Simulation summary

crystal; space group; case; method; remark; result; measured
YbNaO2; R-3m; -; MVS; doubtful; orientationally averaged effective hole mass (harmonic average) 1.014 m₀; -
ThNaKCl6; Cm; on the lattice of KNaPuCl6; DFT-PBEsol; doubtful; orientationally averaged effective hole mass (harmonic average) 2.769 m₀; -
ZrMgS2; P63/mmc; -; SOGGA11; doubtful: the gap is so narrow that the bands may be inverted; orientationally averaged effective hole mass (harmonic average) 0.367 m₀; -
C16H4F6P2Se2; P-1; at 6 GPa; r²SCAN+D3(BJ); doubtful: the cell isn't fully relaxed; orientationally averaged effective hole mass (harmonic average) 1.373 m₀; -
Al4CdSb4Se; R3m; +2.4% uniaxial strain along [11-20]; TASK; -; orientationally averaged effective hole mass (harmonic average) 0.271 m₀; -
Zn3Hg2MgTe6; P3m1; -; DFT (LDA); -; orientationally averaged effective hole mass (harmonic average) 0.128 m₀; -
As2S2Se; R3m; +1% biaxial strain in the (0001) plane; r²SCAN+D3(BJ); -; "orientationally averaged effective hole mass (harmonic average) 0.416 m₀; E_strained − E_unstrained 1.865 meV per atom; average in-plane normal stress (+ tensile, − compressive) 1.452 GPa"; -
NiRuTi2P2; I-42d; -; vdW-DF3-opt1; -; orientationally averaged effective hole mass (harmonic average) 0.676 m₀; -
Nb2SbO7F; Cmmm; +1.5% biaxial strain in the (001) plane; DFT-HSE06; doubtful; orientationally averaged effective hole mass (harmonic average) 2.163 m₀; -
Cu4CaSrO4; I-4m2; +6.75% shear strain between [100] and [001]; DFT-r2SCAN; -; "orientationally averaged effective hole mass (harmonic average) 0.849 m₀; E_strained − E_unstrained 5.345 meV per atom; σ_shear 1.875 GPa"; -
Zn3Mg2S4Se; Imm2; -; DFT-PBEsol; doubtful; orientationally averaged effective hole mass (harmonic average) 0.486 m₀; -
Al6InSb7; R3; -; SCAN+rVV10; -; orientationally averaged effective hole mass (harmonic average) 0.170 m₀; -
C2H3AgClN; P21/m; at 3 GPa; r²SCAN+D3(BJ); -; orientationally averaged effective hole mass (harmonic average) 1.828 m₀; -
C20H10N2; P-1; at 4 GPa; r²SCAN+D3(BJ); doubtful; orientationally averaged effective hole mass (harmonic average) 2.184 m₀; -
C5H13N3O3; P-1; -2% biaxial strain in the (001) plane; rVV10; doubtful; orientationally averaged effective hole mass (harmonic average) 6.813 m₀; -
V2Mn2O7; C2/c; -; HSE12s; -; "orientationally averaged effective hole mass (harmonic average) 1.753 m₀; largest on-site spin moment 4.279 Bohr magnetons"; V2Mn2O7 (alpha, triclinic, P-1): ordered moment 5.19 μB (single crystal, for Mn, 4 K, single-crystal neutron diffraction refinement)
GaIn3Te4; -; nanosheet; DFT-r2SCAN; -; orientationally averaged effective hole mass (harmonic average) 2.702 m₀; -
Sn4Te3SeH4I4; R3m; -; SCAN+rVV10; -; orientationally averaged effective hole mass (harmonic average) 0.815 m₀; -
Rb2SrSn2Se4; C2/m; -; DFT-r2SCAN; doubtful; orientationally averaged effective hole mass (harmonic average) 0.634 m₀; -
Ag6SbPS6; R3; -; DFT-PBEsol; -; orientationally averaged effective hole mass (harmonic average) 0.519 m₀; -
1T-HfSe2; -; +3% uniaxial strain along [0001]; rev-vdW-DF2; -; "orientationally averaged effective hole mass (harmonic average) 0.243 m₀; E_strained − E_unstrained 2.130 meV per atom; applied uniaxial stress (σ > 0 for tension) 0.910 GPa"; -
ZrMg2SiO6; R3; -; TPSS; doubtful; orientationally averaged effective hole mass (harmonic average) 3.117 m₀; -
PbH3Cl; Cmc21; at 1 GPa; rev-vdW-DF2; doubtful; orientationally averaged effective hole mass (harmonic average) 1.213 m₀; -
Na2SrBe2F8; R-3m; -; r²SCAN+rVV10; doubtful; orientationally averaged effective hole mass (harmonic average) 5.051 m₀; -